GeSiN2O (P1), P1 order with 64% unlike pairs
functional: PBEsol+D3(BJ)
computed E_g: 3.91 eV

Ga₅As₄Sb (Imm2), (010)-plane biaxial strain: +1%
functional: CHGNet 0.3.0 (machine-learned potential)
energy relative to the unstrained structure: 0.516 meV per atom
average in-plane stress (tensile positive): 0.287 GPa

titanium nickel silicide (TiNiSi₂) (P4/mmm)
functional: DFT-PBEsol
C13: 118.5 GPa
C33: 282.3 GPa
C44: 52.61 GPa
Poisson's ratio (Voigt–Reuss–Hill average): 0.362

mercury aluminum oxide (HgAlO₂) (R-3m), lattice fixed to that of AgAlO₂
functional: DFT-PBEsol
mean nearest-neighbour distance: 2.069 angstrom
Hg-site bond length averaged over the 12 nearest neighbours: 2.729 angstrom

TiNbSi2 (Pmm2)
functional: DFT-PBE
near-Fermi-level density of states (DOS, window half-width ≈ 0.2 eV): 0.582 states/eV per atom

hafnium tin oxide (HfSnO₄) (Cmmm)
functional: DFT (LDA)
total (electronic + ionic) dielectric constant: 16.3

trigonal Se (P3₁21)
functional: PBE+D3+SOC
remark: doubtful: it relaxed to a cell whose proportions differ from the given one's by over 8%
average electron effective mass: 0.07 m0

Sn2SSe3, sheet
functional: RPBE
ionization energy: 6.03 eV

tin oxide (SnO₂) (C2/c)
functional: rigid-ion Morse (force field)
mean atomic volume: 16.8 Å³/atom
measured: SnO2 (P42/mnm): volume 11.91 Å³/atom (diffraction)

indium bismuth sulfide (InBiS₂) (P3m1)
functional: DFT-PBEsol
directionally averaged hole effective mass (harmonic mean): 0.554 m0

Ge₂Si (I-4m2), (110)-plane biaxial strain: -1%
functional: rev-vdW-DF2
remark: without LO-TO splitting
highest optical phonon frequency at Γ: 394 cm-1

Cd3SSe2 (I-4m2)
functional: DFT-PBE
ΔE_f: -0.67 eV atom⁻¹

Na₂GeS₃ (Cmc2₁)
functional: DFT-PBEsol
ΔE_f: -0.83 eV atom⁻¹

CsCl-type RhAl
functional: AM05
mean atomic volume: 13.1 Å³/atom

CdAs2 (I4122)
functional: DFT-PBE
mean atomic volume: 26.6 Å³/atom

calcium zinc oxide (CaZn₅O₆) (P-4m2)
functional: rigid-ion Morse (force field)
C11: 196.1 GPa
C12: 79.24 GPa
C13: 127.9 GPa
C33: 152.7 GPa
C44: -40.11 GPa